First-principles data

ordered Ta0.25Nb0.75P [Pmm2] was studied in MACE-MPA-0+D3(BJ) (machine-learned potential), where its K0 equals 264 GPa.
PtS4Zr [P2/m] ((100) plane strained biaxially by -3%) was studied in PBE+D3(BJ), where its atomic volume equals 18.9 Å^3/atom.
Within DFT (PBEsol), AgHoS2 [I41/amd] is found to have a formation energy from the elements of -1.31 eV/atom.
NaBiS2 [R-3m] (+1.6% biaxial strain in the (0001) plane) was studied in PW91, where its harmonic mean of the directional hole effective masses equals 0.811 m_e.
9R-barium metagermanate was studied in MACE-MPA-0 (machine-learned potential), where its Hill-averaged shear modulus GH equals 61.29 GPa, its VRH Young's modulus equals 153.3 GPa, its total energy with respect to the P63/mmc structure equals -10.48 meV atom⁻¹, its ν (Hill average) equals 0.250, its longitudinal sound velocity vl (polycrystalline) equals 5.420 km s⁻¹ and its transverse wave speed cT in a polycrystalline solid equals 3.128 km s⁻¹.
As measured, SrTiO3 (Pm-3m) has a band gap of 3.26 eV (an indirect gap, at a low temperature, by optical absorption, on a single crystal). strontium titanium trioxide (SrTiO3) [Amm2] (constrained to the BaTiO3 lattice) was studied in GW (G0W0@PBE), where its theoretical band gap equals 3.91 eV.
Co3Cu3MnNb [P-4m2] was studied in BLYP, where its theoretical band gap equals 0.00 eV.
In experiments on KTaO3 (Pm-3m), the band gap is 3.5 eV (powder, diffuse reflectance). KTaO3 [R-3] was studied in HSE06@PBE, where its theoretical band gap equals 6.53 eV.
Within PBE+D3(BJ), Hf2Se8SiZr [Amm2] (0.5 GPa) is found to have a theoretical band gap of 0.00 eV.
ZrHfO4 [C2/m] was studied in DFT (PBEsol), where its lowest zone-center optical phonon frequency (negative if imaginary) equals 69.65 cm-1.
Within MS2, Co2FeNi [P4/mmm] (uniaxial [100] strain of +2%) is found to have a net magnetic moment μ of 1.66 μB/atom.
Sn2Ge3SSe4 [Cm] was studied in DFT-LDA, where its atomic volume equals 23.2 Å^3/atom.
Within DFT (PBEsol), cooperite (platinous sulfide) ([110], [001] shear strain component = +3.6%) is found to have a lowest zone-center optical phonon frequency (negative if imaginary) of 106.9 cm-1.
As measured, W0.75Mo0.25S2 (alloy, P63/mmc) has a band gap of 2.27 eV (1 layer, 300 K, scanning tunnelling spectroscopy). Within PBE+D3(BJ), ordered W0.75Mo0.25S2 [Pmm2] is found to have a theoretical band gap of 0.82 eV.
face-centered cubic columbium was studied in WC, where its density of states within about 0.2 eV of the Fermi energy equals 1.507 states/eV per atom and its Fermi-surface average of vF equals 5.005 10⁵ m/s.
ordered In0.75Ga0.25Sb [R3m] was studied in r2SCAN meta-GGA, where its atomic volume equals 33.7 Å^3/atom.